- ordered Ti$_3$Te$_{1.5}$Se$_{0.5}$ (Amm2, #38): r2SCAN+D3(BJ) formation energy -0.74 eV per atom
- AlGa$_2$InP$_2$As$_2$ (Cm, #8): r²SCAN volume 22.8 Å³ per atom
- In2SnTeO8 (Cmmm), at 6 GPa: HSE06 (remark: without LO-TO splitting) highest zone-center phonon 812 cm⁻¹
- PdMoNb (P4/nmm, #129): CHGNet 0.3.0 (machine-learned potential) volume 16.5 Å³ per atom
- VHfF$_6$ (Fm-3m, #225): SCAN magnetic moment 0.38 μB per atom
- ordered Hf$_{0.5}$Zr$_{0.5}$O$_2$ (I-4m2, #119), biaxially strained by -1.5% in the (001) plane: LDA calculated band gap 4.16 eV
- Si$_3$Ge$_2$Sn (I-4m2, #119), -3.6% uniaxial deformation along [001]: HSE06 calculated band gap 0.57 eV
- Ga$_3$CdCa (F222, #22): rev-vdW-DF2 calculated band gap 0.00 eV
- I$_3$BrCl$_4$ (Pm, #6): PET-OMat-S+D3(BJ) (machine-learned potential) bulk modulus 9 GPa
- NiCo$_3$Fe$_2$ (C2/m, #12): rVV10 (remark: doubtful: it includes the strain energy of another functional's geometry) formation energy 0.03 eV per atom
- PdTi$_5$ (Cmmm, #65), +1% uniaxial deformation along [100]: LDA density of states within about 0.2 eV of the Fermi level 1.443 states/eV per atom
- YSeCl (F-43m, #216): PBEsol formation energy -1.98 eV per atom
- PbCsSb (R3m, #160): r²SCAN electron effective mass 0.75 electron masses
- PCl$_3$ (P6$_3$, #173): LDA volume 25.3 Å³ per atom
- ZnLa$_3$N$_3$ (P4/mmm, #123): LDA density of states within about 0.2 eV of the Fermi level 0.430 states/eV per atom
- Rh$_6$Mg$_2$C (Fm-3m, #225): PBEsol formation energy -0.27 eV per atom
- Ge$_2$SnS$_2$Te (P3m1, #156): OFR2 volume 23.6 Å³ per atom
- TaRuAl (I4mm): r²SCAN density 11.26 g/cm³, mean distance to the nearest neighbour 2.640 Å, lattice constant a 3.061 Å, lattice constant c 9.730 Å, mean distance from the Ta site to its 14 nearest neighbours 2.897 Å
- Ru$_2$LaSb$_2$ (I4/mmm, #139): revTPSS density of states within about 0.2 eV of the Fermi level 0.491 states/eV per atom
- AlPO$_4$ (Cmcm, #63): OFR2 volume 9.6 Å³ per atom; vs measured: AlPO4 (P3221): volume = 12.88 Å³/atom (298 K, diffraction)
- AlInCu$_2$SeS$_3$ (P1, #1): r²SCAN formation energy -0.78 eV per atom
- CoAsTe (Pmn2$_1$, #31): LDA volume 17.7 Å³ per atom
- AgNiLa$_2$ (P4/mmm, #123): SevenNet-0 (machine-learned potential) (remark: without LO-TO splitting) highest zone-center phonon 100 cm⁻¹
- InYTe$_2$ (R-3m, #166): SOGGA bulk modulus 33 GPa
- AlCuPtZr (F-43m, #216): LDA density of states within about 0.2 eV of the Fermi level 0.364 states/eV per atom, mean Fermi velocity 3.736 10⁵ m/s
- PbAg$_2$SrS$_4$ (I-42m, #121), +1.5% uniaxial deformation along [100]: HISS calculated band gap 0.00 eV
- AlGa$_2$B$_2$Sb$_5$ (Cm, #8): r²SCAN volume 24.3 Å³ per atom
- BiCuSeO (P4/nmm), at 6 GPa: r²SCAN lowest optical phonon at the zone centre (negative if imaginary) 61.09 cm⁻¹, mean lattice thermal conductivity at 300 K 2.559 W/(m K), lattice thermal conductivity across the c axis at 300 K 3.086 W/(m K), lattice thermal conductivity along the c axis at 300 K 1.505 W/(m K), mean lattice thermal conductivity at 300 K with a single isotope of each element 2.562 W/(m K); vs measured: BiCuSeO (P4/nmm): thermal conductivity = 0.86 W/(m K) (300 K, total, undoped); BiCuSeO (P4/nmm) at ambient pressure: thermal conductivity = 0.89 W/(m K) (polycrystal, 90% dense, 300 K, laser flash)
- ZrFe4Au (F-43m), -1.5% biaxial strain in the (001) plane, other dimensions held: HISS magnetic moment 1.74 μB per atom
- AgLaTe (P4/nmm, #129), +1.5% uniaxial deformation along [100]: PBEsol calculated band gap 0.00 eV
- Sr$_2$HFCl$_2$ (P-4m2, #115): HSE12 elastic constant C33 64.11 GPa, elastic constant C44 26.87 GPa, Poisson's ratio (Hill average) 0.270, longitudinal speed of sound in a polycrystal 4.629 km/s, transverse speed of sound in a polycrystal 2.597 km/s, elastic Debye temperature 318.5 K
- InAgGeO$_4$ (I-4, #82): AM05 electron effective mass 0.27 electron masses